First-principles data

Gd2CuO4 (I4/mmm) / r2SCAN+U with independent particles and r2SCAN+U's gap / electronic permittivity by independent particles 5.72 / absorption coefficient at 589 nm 17.94 per μm; vs experiment: electronic permittivity 5.9 (single crystal, in the basal plane, 300 K, infrared reflectance)
double perovskite strontium copper tellurate / r2SCAN+U with independent particles and r2SCAN+U's gap / electronic permittivity by independent particles 4.37 / absorption coefficient at 589 nm 0.00 per μm / limiting solar efficiency of a film 30 nm thick 5.17 %
TiV2O4 (Fd-3m) / r2SCAN+U with independent particles and r2SCAN+U's gap / electronic permittivity by independent particles 7.11 / absorption coefficient at 589 nm 20.22 per μm / limiting solar efficiency of a film 30 nm thick 17.82 %
delafossite cuprous ferrite / r2SCAN+U with independent particles and r2SCAN+U's gap / electronic permittivity by independent particles 6.75 / absorption coefficient at 589 nm 9.93 per μm / limiting solar efficiency of a film 50 nm thick 15.5 %
WLuO$_{4}$ (P2/c) / r2SCAN+U with independent particles and r2SCAN+U's gap / electronic permittivity by independent particles 5.03 / absorption coefficient at 589 nm 1.44 per μm